1. zinc-blende ZnS: PBEsol on HSE06 bands + spin-orbit coupling spherically averaged electron mobility μ<sub>n</sub> (300 K) 460.0 cm2/V·s, orientation-averaged mobility of holes at room temperature 47.99 cm2/V·s [observed: electron mobility = 110 cm²/(V s) (295 K), hole mobility = 0.001 m²/(V s), or 10 cm²/(V s) (cubic, 298 K)]
2. argutite (germanium(IV) oxide): PBEsol on HSE06 bands + spin-orbit coupling spherically averaged electron mobility μ<sub>n</sub> (300 K) 397.7 cm2/V·s, μ<sub>n</sub> (⊥ c, T = 300 K) 350.1 cm2/V·s, μ<sub>e</sub> along c at room temperature 493.0 cm2/V·s
3. ordered Al<sub>0.5</sub>Ga<sub>0.5</sub>N in R-3m, #166: PBEsol on HSE06 bands + spin-orbit coupling spherically averaged electron mobility μ<sub>n</sub> (300 K) 541.2 cm2/V·s, μ<sub>n</sub> (⊥ c, T = 300 K) 513.7 cm2/V·s, μ<sub>e</sub> along c at room temperature 596.1 cm2/V·s, orientation-averaged mobility of holes at room temperature 42.13 cm2/V·s, μ<sub>h</sub> in the basal plane at room temperature 39.90 cm2/V·s, hole mobility along the c axis at room temperature 46.59 cm2/V·s [observed: Al0.5Ga0.5N (alloy, P63mc): electron mobility = 33.6 cm²/(V s) (film, doped, 1.4e+18 carriers per cm³, 295 K, Hall mobility, van der Pauw Hall effect), electron mobility = 74 cm²/(V s) (film, 4.4e+18 carriers per cm³, n-type, Si-In co-doped); Al0.5Ga0.5N (alloy, wurtzite, P63mc): hole mobility = 2.7 cm²/(V s) (film, 2.2e+17 carriers per cm³, p-type, Mg-doped, on AlN/sapphire template)]
4. O3-NaRhO<sub>2</sub> in R-3m, #166, biaxial ε<sub>∥</sub> = +2%, (11-20) plane: PBEsol on HSE06 bands + spin-orbit coupling spherically averaged electron mobility μ<sub>n</sub> (300 K) 41.88 cm2/V·s, average electron mobility μ<sub>e</sub> parallel to the strain plane at room temperature 45.25 cm2/V·s, electron mobility μ<sub>⊥</sub> (perpendicular to the strained plane, T = 300 K) 35.13 cm2/V·s
5. ordered ZnS<sub>0.5</sub>Se<sub>0.5</sub> in P3m1, #156, biaxial ε<sub>∥</sub> = -1%, (0001) plane: PBEsol on HSE06 bands + spin-orbit coupling spherically averaged electron mobility μ<sub>n</sub> (300 K) 515.4 cm2/V·s, average electron mobility μ<sub>e</sub> parallel to the strain plane at room temperature 505.0 cm2/V·s, electron mobility μ<sub>⊥</sub> (perpendicular to the strained plane, T = 300 K) 536.1 cm2/V·s, orientation-averaged mobility of holes at room temperature 83.87 cm2/V·s, ⟨μ<sub>h</sub>⟩ in the strained plane (300 K) 111.4 cm2/V·s, component of the hole mobility tensor normal to the strained plane at room temperature 28.72 cm2/V·s
6. BN (boron nitride) in F-43m, #216, biaxial ε<sub>∥</sub> = -2%, (111) plane: PBEsol on HSE06 bands + spin-orbit coupling spherically averaged electron mobility μ<sub>n</sub> (300 K) 1457 cm2/V·s, average electron mobility μ<sub>e</sub> parallel to the strain plane at room temperature 1535 cm2/V·s, electron mobility μ<sub>⊥</sub> (perpendicular to the strained plane, T = 300 K) 1301 cm2/V·s, orientation-averaged mobility of holes at room temperature 562.0 cm2/V·s, ⟨μ<sub>h</sub>⟩ in the strained plane (300 K) 717.9 cm2/V·s, component of the hole mobility tensor normal to the strained plane at room temperature 250.3 cm2/V·s [observed: BN (zincblende, F-43m): electron mobility = 200 cm²/(V s) (n-type, highest achieved, donor density 6e16 cm-3); unstrained BN (cubic, F-43m): hole mobility = 500 cm²/(V s) (300 K)]
7. CsAu (caesium auride) in Pm-3m, #221, biaxial ε<sub>∥</sub> = +1.6%, (110) plane: PBEsol on HSE06 bands + spin-orbit coupling spherically averaged electron mobility μ<sub>n</sub> (300 K) 149.9 cm2/V·s, average electron mobility μ<sub>e</sub> parallel to the strain plane at room temperature 149.3 cm2/V·s, electron mobility μ<sub>⊥</sub> (perpendicular to the strained plane, T = 300 K) 151.1 cm2/V·s, orientation-averaged mobility of holes at room temperature 316.1 cm2/V·s, ⟨μ<sub>h</sub>⟩ in the strained plane (300 K) 309.6 cm2/V·s, component of the hole mobility tensor normal to the strained plane at room temperature 329.2 cm2/V·s
8. wurtzite zinc monoxide: PBEsol on HSE06 bands + spin-orbit coupling spherically averaged electron mobility μ<sub>n</sub> (300 K) 313.3 cm2/V·s, μ<sub>n</sub> (⊥ c, T = 300 K) 337.6 cm2/V·s, μ<sub>e</sub> along c at room temperature 264.7 cm2/V·s, average electron mobility μ<sub>e</sub> parallel to the strain plane at room temperature 337.6 cm2/V·s, electron mobility μ<sub>⊥</sub> (perpendicular to the strained plane, T = 300 K) 264.7 cm2/V·s [observed: electron mobility = 200 cm²/(V s) (adamantine, 300 K, Hall mobility), electron mobility = 150 cm²/(V s) (hexagonal, single crystal, 9.3e+16 carriers per cm³, in the basal plane, Hall mobility, hydrothermal, n-type), electron mobility = 170 cm²/(V s) (wurtzite, single crystal, along c, 300 K, Hall mobility)]
9. zinc-blende cadmium(II) telluride in F-43m, #216, biaxial ε<sub>∥</sub> = -1%, (001) plane: PBEsol on HSE06 bands + spin-orbit coupling spherically averaged electron mobility μ<sub>n</sub> (300 K) 1320 cm2/V·s, average electron mobility μ<sub>e</sub> parallel to the strain plane at room temperature 1325 cm2/V·s, electron mobility μ<sub>⊥</sub> (perpendicular to the strained plane, T = 300 K) 1311 cm2/V·s, orientation-averaged mobility of holes at room temperature 119.4 cm2/V·s, ⟨μ<sub>h</sub>⟩ in the strained plane (300 K) 127.7 cm2/V·s, component of the hole mobility tensor normal to the strained plane at room temperature 102.7 cm2/V·s [observed: CdTe (F-43m): hole mobility = 100 cm²/(V s) (300 K, undoped); unstrained CdTe (zincblende, F-43m): electron mobility = 1050 cm²/(V s) (300 K, high purity)]
10. 3C-carborundum in F-43m, #216, under uniaxial strain of +3% in the [111] direction: PBEsol on HSE06 bands + spin-orbit coupling spherically averaged electron mobility μ<sub>n</sub> (300 K) 1718 cm2/V·s, electron mobility parallel to the applied stress at room temperature 1806 cm2/V·s, average electron mobility perpendicular to the stress at room temperature 1674 cm2/V·s, orientation-averaged mobility of holes at room temperature 241.2 cm2/V·s, 300 K mobility of holes in the loading direction 77.25 cm2/V·s, mean hole mobility transverse to the applied stress at room temperature 323.2 cm2/V·s [observed: unstrained SiC (3C, F-43m): electron mobility = 1000 cm²/(V s) (300 K, Hall mobility), hole mobility = 40 cm²/(V s) (298 K)]
11. ZrPtGe in F-43m, #216, biaxial ε<sub>∥</sub> = +1%, (111) plane: PBEsol on HSE06 bands + spin-orbit coupling spherically averaged electron mobility μ<sub>n</sub> (300 K) 60.83 cm2/V·s, average electron mobility μ<sub>e</sub> parallel to the strain plane at room temperature 62.94 cm2/V·s, electron mobility μ<sub>⊥</sub> (perpendicular to the strained plane, T = 300 K) 56.61 cm2/V·s, orientation-averaged mobility of holes at room temperature 275.4 cm2/V·s, ⟨μ<sub>h</sub>⟩ in the strained plane (300 K) 178.6 cm2/V·s, component of the hole mobility tensor normal to the strained plane at room temperature 468.9 cm2/V·s
12. rutile tin(IV) oxide, biaxial ε<sub>∥</sub> = -2%, (001) plane: PBEsol on HSE06 bands + spin-orbit coupling spherically averaged electron mobility μ<sub>n</sub> (300 K) 309.6 cm2/V·s, average electron mobility μ<sub>e</sub> parallel to the strain plane at room temperature 263.4 cm2/V·s, electron mobility μ<sub>⊥</sub> (perpendicular to the strained plane, T = 300 K) 401.9 cm2/V·s [observed: unstrained SnO2 (P42/mnm): electron mobility = 240 cm²/(V s) (single crystal, 295 K, Hall mobility, Hall effect)]
13. wurtzite aluminum monophosphide in P6<sub>3</sub>mc, #186: PBEsol on HSE06 bands + spin-orbit coupling spherically averaged electron mobility μ<sub>n</sub> (300 K) 306.8 cm2/V·s, μ<sub>n</sub> (⊥ c, T = 300 K) 398.1 cm2/V·s, μ<sub>e</sub> along c at room temperature 124.0 cm2/V·s, orientation-averaged mobility of holes at room temperature 99.59 cm2/V·s, μ<sub>h</sub> in the basal plane at room temperature 110.4 cm2/V·s, hole mobility along the c axis at room temperature 77.97 cm2/V·s [observed: AlP (phase not stated): electron mobility = 80 cm²/(V s) (300 K, maximum (intrinsic or purest) value); AlP (zincblende, F-43m): electron mobility = 80 cm²/(V s) (300 K, high-purity)]
14. ScAl<sub>2</sub>N<sub>3</sub> in I-4m2, #119: PBEsol on HSE06 bands + spin-orbit coupling spherically averaged electron mobility μ<sub>n</sub> (300 K) 459.3 cm2/V·s, μ<sub>n</sub> (⊥ c, T = 300 K) 474.8 cm2/V·s, μ<sub>e</sub> along c at room temperature 428.3 cm2/V·s, electron mobility parallel to the applied stress at room temperature 474.8 cm2/V·s, average electron mobility perpendicular to the stress at room temperature 451.5 cm2/V·s, orientation-averaged mobility of holes at room temperature 21.32 cm2/V·s
15. ZnSiN<sub>2</sub> (zinc silicon nitride) in P3m1, #156, biaxial ε<sub>∥</sub> = -1%, (0001) plane: PBEsol on HSE06 bands + spin-orbit coupling spherically averaged electron mobility μ<sub>n</sub> (300 K) 468.0 cm2/V·s, average electron mobility μ<sub>e</sub> parallel to the strain plane at room temperature 481.2 cm2/V·s, electron mobility μ<sub>⊥</sub> (perpendicular to the strained plane, T = 300 K) 441.5 cm2/V·s, orientation-averaged mobility of holes at room temperature 28.78 cm2/V·s, ⟨μ<sub>h</sub>⟩ in the strained plane (300 K) 37.64 cm2/V·s, component of the hole mobility tensor normal to the strained plane at room temperature 11.05 cm2/V·s
16. MgO (magnesium monoxide) in Fm-3m, #225, at 9 GPa: PBEsol on HSE06 bands + spin-orbit coupling spherically averaged electron mobility μ<sub>n</sub> (300 K) 334.5 cm2/V·s [observed: MgO (rocksalt, Fm-3m) at ambient pressure: electron mobility = 10 cm²/(V s) (300 K, Hall mobility)]
17. SrAlSiH in P3m1, -0.75% biaxial strain in the (0001) plane: PBEsol on HSE06 bands + spin-orbit coupling (remark: doubtful) spherically averaged electron mobility μ<sub>n</sub> (300 K) 144.8 cm2/V·s, average electron mobility μ<sub>e</sub> parallel to the strain plane at room temperature 200.1 cm2/V·s, electron mobility μ<sub>⊥</sub> (perpendicular to the strained plane, T = 300 K) 34.10 cm2/V·s
18. AlSb in F-43m, +3% uniaxial strain along [110]: PBEsol on HSE06 bands + spin-orbit coupling spherically averaged electron mobility μ<sub>n</sub> (300 K) 230.6 cm2/V·s, electron mobility parallel to the applied stress at room temperature 518.9 cm2/V·s, average electron mobility perpendicular to the stress at room temperature 86.40 cm2/V·s, orientation-averaged mobility of holes at room temperature 1011 cm2/V·s, 300 K mobility of holes in the loading direction 478.2 cm2/V·s, mean hole mobility transverse to the applied stress at room temperature 1278 cm2/V·s [observed: unstrained AlSb (cubic, F-43m): electron mobility = 200 cm²/(V s) (300 K), hole mobility = 420 cm²/(V s) (300 K)]
19. hexagonal gallium mononitride, biaxial ε<sub>∥</sub> = -2%, (0001) plane: PBEsol on HSE06 bands + spin-orbit coupling spherically averaged electron mobility μ<sub>n</sub> (300 K) 1549 cm2/V·s, average electron mobility μ<sub>e</sub> parallel to the strain plane at room temperature 1532 cm2/V·s, electron mobility μ<sub>⊥</sub> (perpendicular to the strained plane, T = 300 K) 1582 cm2/V·s, orientation-averaged mobility of holes at room temperature 74.03 cm2/V·s, ⟨μ<sub>h</sub>⟩ in the strained plane (300 K) 86.47 cm2/V·s, component of the hole mobility tensor normal to the strained plane at room temperature 49.16 cm2/V·s [observed: unstrained GaN (wurtzite, P63mc): electron mobility = 0.1 m²/(V s) (300 K), hole mobility = 30 cm²/(V s) (300 K)]
20. YAlN<sub>2</sub> in P3m1, #156, biaxial ε<sub>∥</sub> = -2%, (0001) plane: PBEsol on HSE06 bands + spin-orbit coupling spherically averaged electron mobility μ<sub>n</sub> (300 K) 353.0 cm2/V·s, average electron mobility μ<sub>e</sub> parallel to the strain plane at room temperature 370.9 cm2/V·s, electron mobility μ<sub>⊥</sub> (perpendicular to the strained plane, T = 300 K) 317.3 cm2/V·s, orientation-averaged mobility of holes at room temperature 23.90 cm2/V·s, ⟨μ<sub>h</sub>⟩ in the strained plane (300 K) 27.07 cm2/V·s, component of the hole mobility tensor normal to the strained plane at room temperature 17.56 cm2/V·s
21. B3 beryllium monosulfide, at 9 GPa: PBEsol on HSE06 bands + spin-orbit coupling spherically averaged electron mobility μ<sub>n</sub> (300 K) 897.7 cm2/V·s, orientation-averaged mobility of holes at room temperature 233.1 cm2/V·s
22. rock-salt CaS in Fm-3m, +1.2% uniaxial strain along [001]: PBEsol on HSE06 bands + spin-orbit coupling spherically averaged electron mobility μ<sub>n</sub> (300 K) 77.88 cm2/V·s, electron mobility parallel to the applied stress at room temperature 79.78 cm2/V·s, average electron mobility perpendicular to the stress at room temperature 76.93 cm2/V·s
23. zinc-blende ZnTe, biaxial ε<sub>∥</sub> = +1%, (111) plane: PBEsol on HSE06 bands + spin-orbit coupling spherically averaged electron mobility μ<sub>n</sub> (300 K) 1386 cm2/V·s, average electron mobility μ<sub>e</sub> parallel to the strain plane at room temperature 1397 cm2/V·s, electron mobility μ<sub>⊥</sub> (perpendicular to the strained plane, T = 300 K) 1364 cm2/V·s, orientation-averaged mobility of holes at room temperature 196.6 cm2/V·s, ⟨μ<sub>h</sub>⟩ in the strained plane (300 K) 137.0 cm2/V·s, component of the hole mobility tensor normal to the strained plane at room temperature 315.7 cm2/V·s [observed: unstrained ZnTe (F-43m): hole mobility = 100 cm²/(V s) (298 K); unstrained ZnTe (zincblende, F-43m): electron mobility = 340 cm²/(V s) (300 K, intrinsic)]
24. zinc-blende GaP in F-43m, at 2 GPa: PBEsol on HSE06 bands + spin-orbit coupling spherically averaged electron mobility μ<sub>n</sub> (300 K) 287.5 cm2/V·s, orientation-averaged mobility of holes at room temperature 260.5 cm2/V·s [observed: GaP (sphalerite, F-43m) at ambient pressure: hole mobility = 150 cm²/(V s) (293 K); GaP (zinc blende, F-43m) at ambient pressure: electron mobility = 190 cm²/(V s) (300 K)]
25. ordered In<sub>0.5</sub>Ga<sub>0.5</sub>N in R3m, #160, under uniaxial strain of -1.5% in the [0001] direction: PBEsol on HSE06 bands + spin-orbit coupling spherically averaged electron mobility μ<sub>n</sub> (300 K) 2440 cm2/V·s, electron mobility parallel to the applied stress at room temperature 2544 cm2/V·s, average electron mobility perpendicular to the stress at room temperature 2388 cm2/V·s, orientation-averaged mobility of holes at room temperature 83.06 cm2/V·s, 300 K mobility of holes in the loading direction 35.23 cm2/V·s, mean hole mobility transverse to the applied stress at room temperature 107.0 cm2/V·s
26. zinc-blende InP in F-43m: PBEsol on HSE06 bands + spin-orbit coupling spherically averaged electron mobility μ<sub>n</sub> (300 K) 3677 cm2/V·s, orientation-averaged mobility of holes at room temperature 168.9 cm2/V·s [observed: electron mobility = 4600 cm²/(V s) (cubic, 300 K), hole mobility = 150 cm²/(V s) (cubic, 300 K)]
27. rhombohedral tetraaluminium tricarbide: PBEsol on HSE06 bands + spin-orbit coupling spherically averaged electron mobility μ<sub>n</sub> (300 K) 247.7 cm2/V·s, μ<sub>n</sub> (⊥ c, T = 300 K) 309.1 cm2/V·s, μ<sub>e</sub> along c at room temperature 124.8 cm2/V·s, orientation-averaged mobility of holes at room temperature 22.48 cm2/V·s, μ<sub>h</sub> in the basal plane at room temperature 28.32 cm2/V·s
28. zinc-blende GaAs in F-43m, -1.5% biaxial strain in the (111) plane: PBEsol on HSE06 bands + spin-orbit coupling spherically averaged electron mobility μ<sub>n</sub> (300 K) 8208 cm2/V·s, average electron mobility μ<sub>e</sub> parallel to the strain plane at room temperature 8059 cm2/V·s, electron mobility μ<sub>⊥</sub> (perpendicular to the strained plane, T = 300 K) 8507 cm2/V·s, orientation-averaged mobility of holes at room temperature 754.1 cm2/V·s, ⟨μ<sub>h</sub>⟩ in the strained plane (300 K) 1004 cm2/V·s, component of the hole mobility tensor normal to the strained plane at room temperature 254.9 cm2/V·s [observed: unstrained GaAs (F-43m): hole mobility = 400 cm²/(V s) (low field); unstrained GaAs (sphalerite, F-43m): electron mobility = 8800 cm²/(V s) (298 K)]
29. zinc-blende aluminium arsenide, under uniaxial strain of +1.5% in the [110] direction: PBEsol on HSE06 bands + spin-orbit coupling spherically averaged electron mobility μ<sub>n</sub> (300 K) 511.3 cm2/V·s, electron mobility parallel to the applied stress at room temperature 765.6 cm2/V·s, average electron mobility perpendicular to the stress at room temperature 384.1 cm2/V·s, orientation-averaged mobility of holes at room temperature 255.6 cm2/V·s, 300 K mobility of holes in the loading direction 132.1 cm2/V·s, mean hole mobility transverse to the applied stress at room temperature 317.4 cm2/V·s [observed: AlAs (F-43m): electron mobility = 280 cm²/(V s) (300 K, weak doping limit); unstrained AlAs (F-43m): hole mobility = 105 cm²/(V s) (300 K, Hall mobility, relatively pure samples)]
30. cubic boron monoarsenide in F-43m, #216, biaxial ε<sub>∥</sub> = +0.75%, (001) plane: PBEsol on HSE06 bands + spin-orbit coupling spherically averaged electron mobility μ<sub>n</sub> (300 K) 2006 cm2/V·s, average electron mobility μ<sub>e</sub> parallel to the strain plane at room temperature 2786 cm2/V·s, electron mobility μ<sub>⊥</sub> (perpendicular to the strained plane, T = 300 K) 446.2 cm2/V·s, orientation-averaged mobility of holes at room temperature 3792 cm2/V·s, ⟨μ<sub>h</sub>⟩ in the strained plane (300 K) 3936 cm2/V·s, component of the hole mobility tensor normal to the strained plane at room temperature 3502 cm2/V·s
31. GaBNP in P3m1, #156, biaxial ε<sub>∥</sub> = +2.4%, (0001) plane: PBEsol on HSE06 bands + spin-orbit coupling spherically averaged electron mobility μ<sub>n</sub> (300 K) 878.9 cm2/V·s, average electron mobility μ<sub>e</sub> parallel to the strain plane at room temperature 784.5 cm2/V·s, electron mobility μ<sub>⊥</sub> (perpendicular to the strained plane, T = 300 K) 1068 cm2/V·s, orientation-averaged mobility of holes at room temperature 173.7 cm2/V·s, ⟨μ<sub>h</sub>⟩ in the strained plane (300 K) 223.7 cm2/V·s, component of the hole mobility tensor normal to the strained plane at room temperature 73.71 cm2/V·s
32. Li<sub>2</sub>ZrN<sub>2</sub> (lithium zirconium nitride) in P-3m1, #164, biaxial ε<sub>∥</sub> = -0.8%, (0001) plane: PBEsol on HSE06 bands + spin-orbit coupling spherically averaged electron mobility μ<sub>n</sub> (300 K) 48.13 cm2/V·s, average electron mobility μ<sub>e</sub> parallel to the strain plane at room temperature 64.09 cm2/V·s, orientation-averaged mobility of holes at room temperature 81.06 cm2/V·s, ⟨μ<sub>h</sub>⟩ in the strained plane (300 K) 107.8 cm2/V·s, component of the hole mobility tensor normal to the strained plane at room temperature 27.57 cm2/V·s